Computed values

Calculations on hexagonal NbSSe (space group P63mc) with PBE+D3(BJ) yield a ΔEf of -1.0 eV/atom.

Calculations on orthorhombic O4PtRu (space group Cmmm) with MACE-MPA-0 (machine-learned potential) yield a bulk modulus B0 of 192 GPa.

In the lab, AlN (P63mc) shows a formation enthalpy of -318 kJ/mol (298.15 K). Calculations on wurtzite AlN (space group P63mc) with MACE-MPA-0+D3(BJ) (machine-learned potential) yield a ΔEf of -1.6 eV/atom.

With PET-OMAD-S (machine-learned potential), we obtain for orthorhombic NbPS (001) (space group Immm) (11.9 Å thick) a γ_surf of 1.4 J/m².

Calculations on tetragonal Al2GaNP2 (space group I-4m2) with DFT-PBE yield a ΔEf of -0.6 eV/atom.

Calculations on Vac(Ga)^{0} in trigonal AlGaN2 (space group P3m1) (supercell of 36 atoms) with DFT-PBE yield a net spin magnetic moment per cell of 3 Bohr magnetons and a largest local spin magnetic moment μ_spin of 0.457 Bohr magnetons.

Calculations on B3 AlSb (110) (8.8 Å thick) with PBEsol+D3(BJ) (remark: doubtful: it includes the strain energy of another functional's geometry) yield a γ_surf of 0.8 J/m².

With SevenNet-0 (machine-learned potential), we obtain for Vac(O)^{0} (next to 2 Ti) in tetragonal O3PbTi (space group P4mm) (40-atom supercell at +2% equibiaxial strain parallel to (001), pure elements as reservoirs) (remark: doubtful: it relaxed to a cell whose proportions differ from the given one's by over 8%) a formation enthalpy of 4.6 eV.

Calculations on marcasite-type FeSe2 (100) (21.2 Å thick) with DFT-PBEsol yield a WF of 5.0 eV.

Calculations on Cd2SSe (space group R3m) (under -3% of biaxial strain in the (0001) plane ({111} on the underlying cubic axes)) with DFT-PBEsol yield a calculated maximum gap around the Fermi energy of 0.500 eV and a calculated energy gap between occupied and unoccupied states of 0.500 eV.

With HSEsol, we obtain for Pb substituting for Ti in a sheet of TiCl3 (25% Pb) a net spin magnetic moment per cell of 2 Bohr magnetons and a largest local spin magnetic moment μ_spin of 0.872 Bohr magnetons.

Calculations on orthorhombic CGeSi2 (100) (space group Pmn21) (6.9 Å thick) with DFT-PBEsol yield a CBM depth below vacuum of 4.5 eV.

With DFT-PBEsol, we obtain for a (100) surface slab of InN2Sc (approximately 10 Å thick, {110} in cubic notation, with yttrium replacing the outermost scandium) a CBM depth below vacuum of 3.2 eV.

With DFT-PBE, we obtain for CoNiFe14N4 (space group I4/mmm) a DOS near EF (about ±0.4 eV) of 1.003 states/eV per atom, a spin polarization near EF of -48.89 %, a largest local spin magnetic moment μ_spin of 2.967 Bohr magnetons and a mixing enthalpy with respect to P4/mmm CoFe7N2 and P4/mmm NiFe7N2 of 0.373 meV/atom.

Calculations on MnP-type AsCo with r²SCAN+rVV10 yield a DOS near EF (about ±0.4 eV) of 0.433 states/eV per atom, a spin polarization near EF of 23.85 % and a largest local spin magnetic moment μ_spin of 0.367 Bohr magnetons.

Calculations on orthorhombic Mg2O4SnZn (space group Cmmm) with WC yield a calculated band-gap energy of 0.2 eV.

Calculations on C(N) (next to 5 Ta and 1 W) in tetragonal Cr3N4Ta3W2 (space group P4mm) (dopant: C, 25%) with DFT (r2SCAN) yield a DOS near EF (about ±0.4 eV) of 0.346 states/eV per atom.

With DFT-PBE, we obtain for Vac(Te)^{0} (site 2 of 2) in hexagonal ScTe (space group P63/mmc) (Te-rich environment, 32 atoms per supercell) a formation enthalpy of 3.6 eV.

Calculations on monoclinic CdMgS4Zn2 (010) (space group Cm) (5.9 Å thick) with DFT (r2SCAN) yield a CBM depth below vacuum of 3.3 eV.

With PBE+D3(BJ), we obtain for Sb(Te) (site 2 of 3) in trigonal Pt4S2Se3Te3 (space group P3m1) (site fraction 1/9) a length of lattice vector a of 3.840 Å, a lattice parameter c of 19.25 Å, an average of the 3 shortest interatomic distances from the doping site of 2.619 Å and a per-atom volume change ΔV/V0 of -0.168 %.

In experiments on O2Sn (P42/mnm), the volume is 11.91 Å³/atom (diffraction). With DFT-PBEsol, we obtain for cassiterite (O2Sn) a volume of 12 Å^3/atom.

With PBE+D3(BJ), we obtain for trigonal In2SSe (space group P-3m1) a ΔEf of -0.5 eV/atom.

With PBE+D3(BJ), we obtain for a sheet of 3R-MoSSe (space group R3m) (2 layers) a cleavage energy Ecl of 0.6 J/m².

Calculations on the (110) surface of rock-salt ZnO (space group Fm-3m) (9.1 Å film) with DFT-PBE (remark: doubtful: it includes the strain energy of another functional's geometry) yield a γ_surf of 1.4 J/m².

With MACE-MPA-0 (machine-learned potential), we obtain for trigonal AgAlCu (11-20) (space group P3m1) (7.0 Å thick) a γ_surf of 1.0 J/m².

Calculations on orthorhombic Mo3Ta2W (010) (space group Amm2) (9.2 Å thick) with DFT (r2SCAN) yield a WF of 4.7 eV.

With DFT-PBE, we obtain for rhombohedral AlBSb2 (11-20) (space group R3m) (4.0 Å thick) an ionization potential (IP) of 5.2 eV.

With BLYP+D3(BJ), we obtain for Ga substituting for Ge in GeSiO4 (space group I-4) (1 in 5) (remark: doubtful: it includes the strain energy of another functional's geometry) a substitution energy of 1.6 eV.

Calculations on monoclinic HfN3NbZr (100) (space group P21/m) (16.7 Å thick) with DFT-PBE yield a mean nearest-neighbour distance of 2.179 Å, a slab thickness between the outermost nuclei of 15.41 Å and a shortest interatomic distance of 2.031 Å.

With DFT-PBEsol, we obtain for CsCl-type CsH (110) (space group Pm-3m) (10.9 Å thick) a CBM depth below vacuum of 0.7 eV.

Experiment gives bulk GeS2 (amorphous) an optical gap of 3.15 eV. With PBE+D3, we obtain for a sheet of GeS2 (space group P42/nmc) (4 layers) a calculated band-gap energy of 1.1 eV.

With DFT (r2SCAN), we obtain for a (010) surface slab of NiPtSi2 (thickness t ≈ 12 Å (ordered-cell indices), Ir substitution at the outermost Pt sites) a WF of 4.8 eV.